According to HSE06, Ir3InAl2 (P4/mmm) has a calculated band-gap energy of 0.00 eV.
At the AM05 level, ZnTi<sub>2</sub>N MAX phase (-1% biaxial strain in the (0001) plane) shows a calculated band-gap energy of 0.00 eV.
At the PBEsol level, tetragonal Al<sub>3</sub>Ni<sub>4</sub>Ru<sub>2</sub>Ge<sub>3</sub> (I4/mmm, tetragonal) shows a calculated band-gap energy of 0.00 eV.
According to WC, CaMg2Sb2 (P-3m1) (+1.5% uniaxial strain along [11-20]) has a calculated band-gap energy of 0.67 eV.
At the PBEsol level, tetragonal TiAg<sub>4</sub>S<sub>4</sub> (I-42m, tetragonal) (on the lattice of Ag4TiSe4) shows a calculated band-gap energy of 0.99 eV.
At the PBEsol level, Sc2SnSeS3 (Cm) shows a calculated band-gap energy of 0.20 eV.
According to r2SCAN, Sc3Zn2Ga (P-3m1) (-1.6% biaxial strain in the (0001) plane) has a calculated band-gap energy of 0.00 eV.
According to HSE06, orthorhombic ZnMg<sub>2</sub>O<sub>3</sub> (Immm, orthorhombic) (+3.6% shear strain between [010] and [100]) has a calculated band-gap energy of 4.71 eV.
At the r2SCAN level, rhombohedral Mg<sub>2</sub>SSe (R-3m, rhombohedral) shows a calculated band-gap energy of 2.66 eV.
According to HSE06, tetragonal GaAuCuBO<sub>4</sub> (I-4, tetragonal) (remark: doubtful) has a calculated band-gap energy of 0.72 eV.
At the HLE16 level, tetragonal Pb<sub>2</sub>Ba<sub>2</sub>SbSe<sub>2</sub>Br (I4/mmm, tetragonal) shows a calculated band-gap energy of 1.06 eV.
At the LDA level, monoclinic ScBrI<sub>2</sub> (C2/m, monoclinic) (at 6 GPa) shows a calculated band-gap energy of 0.70 eV.
At the r2SCAN+D3(BJ) level, Sc2SSeTe (P21/m) shows a calculated band-gap energy of 0.79 eV.
According to HSE06, Al4AsSb3 (P-4m2) (+2% uniaxial strain along [100]) has a calculated band-gap energy of 1.45 eV.
According to r2SCAN+SOC, monoclinic Ti<sub>2</sub>NbZrSi<sub>4</sub> (Pm, monoclinic) has a calculated band-gap energy of 0.00 eV.
At the HSE06 level, monoclinic CdZn<sub>3</sub>Sr<sub>2</sub>O<sub>6</sub> (C2, monoclinic) shows a calculated band-gap energy of 2.46 eV.
According to HISS+SOC, tetragonal Mo<sub>5</sub>Hf (P4/mmm, tetragonal) has a calculated band-gap energy of 0.00 eV.
According to RS-DDH, monoclinic Rb<sub>5</sub>Cs<sub>3</sub>Te<sub>4</sub> (Pm, monoclinic) has a calculated band-gap energy of 3.28 eV.
According to HSE06, orthorhombic Li<sub>2</sub>RbF<sub>3</sub> (Immm, orthorhombic) has a calculated band-gap energy of 9.29 eV.
Experiment gives Sr2TiO4 (K2MgF4-type layered perovskite, I4/mmm) a band gap of 3.46 eV (powder, diffuse reflectance spectroscopy). At the r2SCAN0+SOC level, orthorhombic strontium orthotitanate (Pbam, orthorhombic) shows a calculated band-gap energy of 5.31 eV.
At the optB88-vdW level, rhombohedral NbTiC (R3m, rhombohedral) shows a calculated band-gap energy of 0.00 eV.
Measurements on unstrained CaO (Fm-3m) find a band gap of 6.9 eV (direct, from optical data). At the DD-RSH-CAM level, B1 calcium oxide (+1.5% uniaxial strain along [110]) shows a calculated band-gap energy of 6.92 eV.
At the PBEsol level, monoclinic CaGe<sub>2</sub>O<sub>5</sub> (+1% biaxial strain in the (001) plane) shows a calculated band-gap energy of 2.59 eV.
At the DD-r2SCANH level, trigonal InMgTlCl<sub>6</sub> (P312, trigonal) shows a calculated band-gap energy of 6.35 eV.